Task: estimate the DFT (r2SCAN) result for RuIrCo4 (C2/m).
Answer: density of electronic states g(E) within roughly 0.2 eV on either side of the Fermi level 0.932 states/eV per atom, electron spin polarization in an energy window around EF -45.98 % and largest local magnetic moment (spin contribution) 2.094 Bohr magnetons

Task: estimate the hybrid DFT (HSE06) result for Sr4AuAg3 (Pmm2) (constrained to the Sr4AuZn3 lattice).
Answer: calculated energy gap 0.00 eV

Q: What does DFT (r2SCAN) give for VTi2Si2C5 (P3m1) (on the lattice of NbTi2Si2C5)?
A: The aggregate shear-wave velocity VS is 4.551 km s⁻¹ and the Debye characteristic temperature from elastic data is 656.4 K.

Q: What does rSCAN give for MgPtNiIn (F-43m)?
A: The ΔEf is -0.48 eV atom⁻¹.

Task: estimate the DFT (r2SCAN) result for BaRuN3 (Cmcm).
Answer: density of electronic states g(E) within roughly 0.2 eV on either side of the Fermi level 0.324 states/eV per atom

Task: estimate the AM05 result for Mg2ZnBN3 (P6_3/mmc).
Answer: stiffness matrix element C33 252.0 GPa, stiffness matrix element C44 20.38 GPa, Poisson's ratio (Voigt–Reuss–Hill average) 0.357, longitudinal sound speed in the polycrystalline material 7.194 km s⁻¹, aggregate shear-wave velocity VS 3.391 km s⁻¹ and Debye characteristic temperature from elastic data 493.2 K

Q: What does LAK give for TaRu (P4/mmm) (at 4 GPa)?
A: The mean atomic volume is 16.1 A^3/atom.
When TaRu (P4/mmm) at ambient pressure is measured, the volume is 15.96 Å³/atom (diffraction).

Q: What does DFT (r2SCAN) give for ZnLuAlTe4 (I-4)?
A: The ρ is 5.285 g/cm³, the average nearest-neighbor distance is 2.675 angstrom, the a is 6.468 angstrom, the c is 11.68 angstrom and the mean distance d_avg of the 4 nearest atoms from the Lu site is 2.909 angstrom.

Q: What does DFT (r2SCAN) give for CaCu6Ga2 (P4/mmm)?
A: The B0 is 98 GPa.

Q: What does DFT (PBEsol) give for KBrCl6 (C2/m)?
A: The mean atomic volume is 30.0 A^3/atom.

Task: estimate the PET-OMat-S (machine-learned potential) result for ordered CGe0.25Si1.75 (P3m1).
Answer: ΔEf 0.66 eV atom⁻¹

Q: What does PET-MAD-S 1.6 (machine-learned potential) give for Na3AsS4 (sodium thioarsenate) (Pmn2_1)?
A: The frequency of the lowest Γ-point optical mode (negative values denote imaginary frequencies) is 24.92 cm^-1.

Q: What does DFT-LDA give for MgMn2SSe2 (Imm2) (remark: not the ground state; doubtful: the gap is so narrow that the bands may be crossed or inverted)?
A: The calculated energy gap is 0.12 eV.

Task: estimate the DFT (PBEsol) result for BiSb3S6 (C2/c).
Answer: ρ 5.556 g/cm³, average nearest-neighbor distance 2.615 angstrom, a 6.575 angstrom, b 19.21 angstrom, c 7.424 angstrom and cell angle beta (conventional cell) 102.3 °

Q: What does DFT (PBEsol) give for Rb3TaTe4 (I-43m) (remark: without LO-TO splitting)?
A: The ω_max(Γ) is 209 cm^-1.

Q: What does SCAN give for NaPbRhH6 (F-43m)?
A: The ΔEf is -0.15 eV atom⁻¹.

Q: What does DFT-LDA give for hexagonal zinc telluride (P6_3mc) (+2% strain along the [11-20] axis, no transverse cell relaxation)?
A: The direction-averaged hole mass mh (harmonic mean) is 0.232 mₑ, the E_strained − E_unstrained is 2.876 meV per atom and the σ_uniaxial (tensile > 0) is 1.623 GPa.
In the lab, unstrained ZnTe (phase not stated) shows a hole mass of 0.6 m_e (weighted average).

Q: What does r²SCAN+rVV10 give for C13H10N4Se5 (C2) (remark: doubtful: the cells may differ in a second way, such as a distortion that only some of them made, so their differences needn't come from the stated change)?
A: The calculated energy gap is 0.85 eV.

Task: estimate the MACE-MPA-0 (machine-learned potential) result for SnHg3Se4 (I-42m) (remark: without LO-TO splitting).
Answer: ω_max(Γ) 130 cm^-1

Task: estimate the SevenNet-0 (machine-learned potential) result for SrCaPd8Sn4 (I422).
Answer: mean atomic volume 20.5 A^3/atom

Q: What does DFT (r2SCAN) give for ZnSnGePAs (P1) (ε_biax = +2% in the (001) plane)?
A: The a is 4.029 angstrom, the b is 4.906 angstrom, the c is 6.227 angstrom, the ρ is 5.324 g/cm³, the average nearest-neighbor distance is 2.465 angstrom and the shortest Sn–neighbor distance in the first coordination shell is 2.587 angstrom.

Task: estimate the MACE-MPA-0 (machine-learned potential) result for Ru3Cu2Co2 (C2/m).
Answer: Voigt–Reuss–Hill shear modulus 96.67 GPa, Young's modulus (Voigt–Reuss–Hill average) 252.1 GPa, Poisson's ratio (Voigt–Reuss–Hill average) 0.304, longitudinal sound speed in the polycrystalline material 5.772 km s⁻¹, aggregate shear-wave velocity VS 3.063 km s⁻¹ and Debye characteristic temperature from elastic data 437.7 K

Q: What does PET-OMAD-S (machine-learned potential) give for NbMo (Pm-3m)?
A: The mean atomic volume is 16.3 A^3/atom.

Q: What does DFT (PBEsol) give for SbGa3N2P2 (P3m1)?
A: The density of electronic states g(E) within roughly 0.2 eV on either side of the Fermi level is 0.198 states/eV per atom.